With HSE, we obtain for carbon diselenide in Pa$\bar{3}$ (at 1.5 GPa) a calculated band-gap energy of 2.86 eV. Calculations on silver gallium selenide in P4$_2$/m (lattice parameters set to AuGaSe$_2$ values) with M06-SX yield a calculated band-gap energy of 3.57 eV. When unstrained AgGaSe2 (I-42d) is measured, the band gap is 1.83 eV. With EAM (force field), we obtain for face-centered cubic ruthenium a volume per atom of 14.3 A^3/atom. When Ru (P63/mmc) is measured, the volume is 13.55 Å³/atom (diffraction). Calculations on W3VS3Se5 in P3m1 with r²SCAN+D3(BJ) yield a total magnetic moment per atom of 0.08 μB per atom. With HSE, we obtain for AuInO$_2$ in P6$_3$/mmc a calculated band-gap energy of 1.07 eV. Calculations on Zr6FeGaSn in P-6 with GGA-PBEsol yield a volume per atom of 19.9 A^3/atom. Calculations on ZnAl$_4$As$_4$Te in R3m with SG4 yield a volume per atom of 23.7 A^3/atom. Calculations on La$_2$BiTe in Cmme with HSE yield a calculated band-gap energy of 0.00 eV.